Calculations on VGeO4 (#82) (-1% uniaxial strain along [001]) with HSE06 yield a highest spin moment of any atom of 0.798 μB.
Calculations on Ca2LaRuO6 (#2) (on the lattice of Ba2LaRuO6) with mBJ yield a highest spin moment of any atom of 2.190 μB.
Calculations on Ca2MnI6 (#162) with r2SCAN+rVV10+SOC yield a highest spin moment of any atom of 4.490 μB and a max. abs. orbital moment on a single atom of 0.014 μB.
With PBEsol, we obtain for TbAgTe2 (#113) a highest spin moment of any atom of 5.798 μB.
Calculations on Mg2NiO3 (Immm) (-1.5% uniaxial strain along [100], other dimensions held) with r2SCAN+rVV10 yield a highest spin moment of any atom of 1.632 μB, an elastic strain energy of 2.387 meV/atom and a uniaxial stress (tension positive) of -5.684 GPa.
With HSE06, we obtain for HfW2TiO8 (#44) (on the lattice of HfZr2TiO8) a highest spin moment of any atom of 1.306 μB.
Calculations on RbFeSe2 (#15) with r2SCAN yield a highest spin moment of any atom of 3.429 μB. Measurements on RbFeSe2 (C2/c) find an ordered moment of 2.66 μB (for Fe, moment perpendicular to chain).
With mTASK, we obtain for Mg3VO4 (#13) (-3.6% biaxial strain in the (100) plane) a highest spin moment of any atom of 2.654 μB.
With r2SCAN, we obtain for BaCu3O4 (#65) (+2% biaxial strain in the (010) plane) a highest spin moment of any atom of 0.567 μB, an elastic strain energy of 6.443 meV/atom and an average in-plane stress (tensile positive) of 3.353 GPa.
Calculations on VCdBr4 (#12) with TASK yield a highest spin moment of any atom of 2.783 μB.
With LDA, we obtain for Tl2MnSnS4 (I-42m) a highest spin moment of any atom of 4.283 μB.
With PBEsol+SOC, we obtain for CaFeOSe (#4) a highest spin moment of any atom of 3.140 μB and a max. abs. orbital moment on a single atom of 0.102 μB. As measured, CaFeOSe (Cmc21) has an ordered moment of 3.52 μB (for Fe, 5 K, powder neutron diffraction).
Calculations on CdNiC2O6 (#148) (-2% biaxial strain in the (0001) plane) with r2SCAN yield a highest spin moment of any atom of 1.706 μB, an elastic strain energy of 6.262 meV/atom and an average in-plane stress (tensile positive) of -4.970 GPa.
Calculations on gadolinium scandium oxide (#62) (-3% uniaxial strain along [001]) with HSE06 yield a highest spin moment of any atom of 6.925 μB, an elastic strain energy of 8.018 meV/atom and a uniaxial stress (tension positive) of -6.643 GPa.
Calculations on MnFe2Ni (#139) (+2% biaxial strain in the (001) plane, other dimensions held) with HSE12s yield a highest spin moment of any atom of 4.185 μB.
Calculations on ZnRhF6 (R-3) with r2SCAN+rVV10 yield a highest spin moment of any atom of 0.640 μB.
With HSE06, we obtain for BaSrLaRuO6 (#146) (remark: not the ground state; doubtful: two programs disagree under PBEsol) a highest spin moment of any atom of 1.890 μB.
Calculations on Li2ReBr6 (R-3) with HSE06 (remark: not the ground state) yield a highest spin moment of any atom of 2.285 μB.
Calculations on orthorhombic copper metagermanate (#51) with LDA (remark: not the ground state) yield a highest spin moment of any atom of 0.000 μB.
Calculations on TiAgF6 (#2) (+1.5% biaxial strain in the (001) plane) with PBEsol yield a highest spin moment of any atom of 0.594 μB, an elastic strain energy of 0.296 meV/atom and an average in-plane stress (tensile positive) of 0.212 GPa.
Calculations on La2Mn2O3Te2 (#139) (-2.4% biaxial strain in the (100) plane) with PBEsol+SOC yield a highest spin moment of any atom of 4.080 μB and a max. abs. orbital moment on a single atom of 0.032 μB.
With rVV10, we obtain for Cd2MnI6 (P-31m) (on the lattice of Ca2MnI6) a highest spin moment of any atom of 4.546 μB.
Calculations on InFeF6 (#2) with PBEsol+SOC yield a highest spin moment of any atom of 4.148 μB and a max. abs. orbital moment on a single atom of 0.013 μB.
With r2SCAN+rVV10, we obtain for dinickel orthosilicate (#227) (+1.6% biaxial strain in the (110) plane) a highest spin moment of any atom of 1.685 μB, an elastic strain energy of 5.729 meV/atom and an average in-plane stress (tensile positive) of 6.142 GPa. Experimentally, Ni2SiO4 (Pnma) has an ordered moment of 2.08 μB (for Ni, the larger of two sites' moments, at 2 K, by neutron diffraction, on a powder).
With r2SCAN, we obtain for SrMoF6 (#87) (+2% uniaxial strain along [110], other dimensions held) a highest spin moment of any atom of 1.286 μB, an elastic strain energy of 3.030 meV/atom and a uniaxial stress (tension positive) of 2.160 GPa.
With HSE06, we obtain for FeTaF6 (Fm-3m) (-2% uniaxial strain along [001]) a highest spin moment of any atom of 3.725 μB.
With PBEsol, we obtain for Cs2MoOF5 (#107) (-1.2% biaxial strain in the (001) plane) a highest spin moment of any atom of 0.505 μB, an elastic strain energy of 0.436 meV/atom and an average in-plane stress (tensile positive) of -0.279 GPa.
Calculations on Cs2PuBrCl5 (Cm) with TM yield a highest spin moment of any atom of 4.293 μB.
With PBEsol+SOC, we obtain for RbVI3 (#194) (on the lattice of CsVI3) a highest spin moment of any atom of 2.619 μB and a max. abs. orbital moment on a single atom of 0.030 μB. In experiments on unstrained RbVI3 (P63/mmc), the ordered moment is 1.4 μB (for V, extrapolated to 0 K).
With r2SCAN, we obtain for CaFeOTe (P21/m) (on the lattice of CaFeOSe) (remark: doubtful: differences from other cells or methods may come from unequal k-meshes, smearings or other settings) a highest spin moment of any atom of 3.162 μB.
Calculations on Cu2CoI4 (#121) with LDA yield a highest spin moment of any atom of 2.151 μB.
With TPSS, we obtain for ferric niobate (#30) (on the lattice of ScNbO4) a highest spin moment of any atom of 4.049 μB.